First-principles data

| Compound | Space group | Case | Theory | Remark | Result | experiment |
|---|---|---|---|---|---|---|
| ZrTi$_2$PbS$_6$ | P4/mmm, no. 123 | - | PET-OMAD-S (machine-learned potential) | without LO-TO splitting | highest phonon wavenumber at q = 0 (without LO–TO splitting) 421 cm⁻¹ | - |
| Ag2NiSn | P4/nmm | - | DFT (PBEsol) | - | density of states N(E) averaged over approximately E$_F$ ± 0.2 eV 0.454 states/eV per atom | - |
| lithium carbonate | C2/m, no. 12 | - | DFT (PBEsol) | - | average volume per atom 8.9 Å^3/atom | Li2CO3 (C2/c): volume 9.88 Å³/atom (diffraction) |
| rock-salt lanthanum bismuthide | - | - | PBE+D4 | - | B$_0$ 53 GPa | bulk modulus 52 GPa (rock salt (B1), powder, high-pressure synchrotron XRD) |
| Co$_{21}$W$_2$B$_6$ | Fm-3m, no. 225 | - | DFT (PBE) | - | highest spin magnetic moment among all atomic sites 1.620 μ_B | - |
| ScCdInO4 | R3m | -3% biaxial strain in the (11-20) plane, other dimensions held | PET-OMAD-S (machine-learned potential) | - | E$_{strain}$ 25.34 meV/atom; average in-plane stress (σ$_{xx}$ + σ$_{yy}$)/2 (tensile > 0) -10.52 GPa | - |
| ZrSiGe2 | P3m1 | - | DFT (PBEsol) | - | average volume per atom 24.7 Å^3/atom | - |
| Li$_3$Ge$_2$ | P4/mbm, no. 127 | - | PET-OMat-S (machine-learned potential) | - | G$_H$ 18.44 GPa; polycrystalline Young's modulus (Hill) 46.88 GPa; C11 48.35 GPa; C12 39.32 GPa; C13 14.74 GPa; C33 72.90 GPa | - |
| tetragonal BTO | - | +3% equibiaxial strain in (100), other strain components zero | revPBE | - | CBM effective mass 0.68 mₑ | BaTiO3 (P4mm): electron mass 6.5 m_e (n-type) |
| Cr4GaSiC2 | P-6m2 | - | DFT (r2SCAN) | doubtful: it includes the strain energy of another functional's geometry | formation enthalpy -0.01 eV atom⁻¹ | - |
| SnSSe | P3m1, no. 156 | ordering with P3m1 symmetry, 40% of pairs unlike | PET-OMat-S+D3(BJ) (machine-learned potential) | - | energy per atom referenced to the P3m1-ordered phase with 20% unlike pairs 1.718 meV/atom | - |
| SrHfSb2Te2 | P4mm | -1.5% biaxial strain in the (100) plane | PET-OMAD-S+D3(BJ) (machine-learned potential) | - | E$_{strain}$ 2.760 meV/atom; average in-plane stress (σ$_{xx}$ + σ$_{yy}$)/2 (tensile > 0) -1.153 GPa | - |
| iridium oxide | P4$_2$/mnm, no. 136 | ε_[001] = -2%, uniaxial | DFT (PBEsol) | - | lowest Γ-point phonon frequency excluding acoustic modes (imaginary reported as negative) 168.5 cm⁻¹ | - |
| BST50 | P4mm, no. 99 | ε_[110] = +0.8%, uniaxial | rigid-ion Morse (force field) | - | average volume per atom 12.5 Å^3/atom | - |
| VAl | P-6m2 | - | PET-OMat-S (machine-learned potential) | - | formation enthalpy -0.14 eV atom⁻¹ | - |
| Ir$_3$Fe | Pm-3m, no. 221 | - | CHGNet 0.3.0 (machine-learned potential) | not the ground state; without LO-TO splitting | highest phonon wavenumber at q = 0 (without LO–TO splitting) 115 cm⁻¹ | - |
| ordered W$_{0.5}$Mo$_{0.5}$S$_2$ | - | ultrathin sheet, in-plane ε$_{xx}$ = ε$_{yy}$ = +2.25% | GFN1-xTB (tight binding) | - | lowest Γ-point phonon frequency excluding acoustic modes (imaginary reported as negative) 110.5 cm⁻¹ | - |
| ordered In$_{0.375}$Al$_{0.625}$P | P3m1, no. 156 | - | PET-MAD-S 1.6 (machine-learned potential) | - | G$_H$ 39.53 GPa; polycrystalline Young's modulus (Hill) 100.9 GPa; C11 131.7 GPa; C12 53.71 GPa; C13 36.57 GPa; C33 160.2 GPa | - |
| ordered Sn$_{0.5}$Ge$_{0.5}$ | I-4m2, no. 119 | - | GFN1-xTB (tight binding) | - | average volume per atom 20.0 Å^3/atom | - |
| MoVTaO$_8$ | Cm, no. 8 | -4.5% equibiaxial strain in (100), other strain components zero | DFT (r2SCAN) | - | calculated direct band gap 2.057 eV | - |
| SnGe7Se8 | Cm | - | rVV10 | - | B$_0$ 29 GPa | - |
| Li$_6$NBr$_3$ | Fm-3m, no. 225 | at a pressure of 16 GPa | DFT (PBEsol) | - | average volume per atom 13.0 Å^3/atom | Li6NBr3 (Fm-3m) at ambient pressure: volume 17.59 Å³/atom (diffraction) |
| Al$_2$Ga$_4$InYN$_8$ | Pm, no. 6 | ε_[100] = -1.2%, uniaxial | GLLB-SC | - | CBM effective mass 0.22 mₑ | - |
| AlBP$_2$ | P-6m2, no. 187 | - | hybrid DFT (HSE06) | - | calculated bandgap energy 0.80 eV | - |